First-principles data

According to r²SCAN, As5GaIn5Sb (space group Cm) has an atomic volume of 28.5 Å3/atom.

According to PBEsol, HfZr (space group P-6m2) has an atomic volume of 22.0 Å3/atom.

According to Stillinger-Weber (force field), S2SeTeZn4 (space group Pm) has an atomic volume of 22.9 Å3/atom.

At the MACE-MPA-0 (machine-learned potential) level, HOZr (space group F-43m) shows an atomic volume of 10.3 Å3/atom.

At the PBEsol level, ordered Ga0.5Al0.5P (space group P3m1) shows an atomic volume of 20.3 Å3/atom.

In the lab, LiNbO3 (R3c) shows a volume of 10.62 Å³/atom (diffraction). According to SevenNet-0 (machine-learned potential), ferroelectric LiNbO3 has an atomic volume of 11.1 Å3/atom.

According to PET-OMAD-S (machine-learned potential), C2NbSi (space group P6_3mc) has an atomic volume of 12.2 Å3/atom.

According to r²SCAN, cubic AgCl6Rb2Sb has an atomic volume of 29.9 Å3/atom.

According to PBEsol, CsKGe2I6 (space group R3m) has an atomic volume of 40.4 Å3/atom.

According to GFN1-xTB (tight binding), ordered Sn0.375Ge0.625 (space group Amm2) has an atomic volume of 26.3 Å3/atom.

At the PBE level, Al2P3Sc (space group P-6m2) shows an atomic volume of 17.2 Å3/atom.

Experiment gives Co6Ge6Mg (P6/mmm) a volume of 13.27 Å³/atom (diffraction). According to PBEsol, Co6Ge6Mg (space group P6/mmm) has an atomic volume of 12.7 Å3/atom.

At the SevenNet-0 (machine-learned potential) level, Pb2HfZrO6 (space group P4mm) shows an atomic volume of 14.9 Å3/atom.

Experiment gives Sb (R-3m) a volume of 30.14 Å³/atom (diffraction). At the PBE level, rhombohedral Sb shows an atomic volume of 32.1 Å3/atom.

According to GFN1-xTB (tight binding), C6Ge3Si2Sn (space group Cm) has an atomic volume of 12.1 Å3/atom.

According to PBE, CSi2Ti6 (space group P-62m) has an atomic volume of 14.2 Å3/atom.

According to PBEsol, spinel Sc2Se4Zn has an atomic volume of 23.1 Å3/atom.

According to PBEsol, ordered Cd0.5Zn0.5Se (space group R3m) has an atomic volume of 25.2 Å3/atom.

As measured, LiCuO (I4/mmm) has a volume of 11.50 Å³/atom (diffraction). At the rigid-ion Morse (force field) level, LiCuO (space group I4/mmm) shows an atomic volume of 11.8 Å3/atom.

According to PBEsol, HfY (space group C2/m) has an atomic volume of 25.4 Å3/atom.

In the lab, In (I4/mmm) shows a volume of 25.49 Å³/atom (diffraction). At the PBEsol level, In (space group Cmcm) shows an atomic volume of 25.8 Å3/atom.

Measurements on NbSi2 (P6222) find a volume of 14.60 Å³/atom (diffraction). At the MACE-MPA-0 (machine-learned potential) level, C11b NbSi2 (space group I4/mmm) shows an atomic volume of 14.7 Å3/atom.

According to PET-OMat-S (machine-learned potential), PtSeTe (space group P3m1) has an atomic volume of 23.5 Å3/atom.

At the r²SCAN level, WMoIrCo2Cu3 (space group Pm) shows an atomic volume of 12.6 Å3/atom.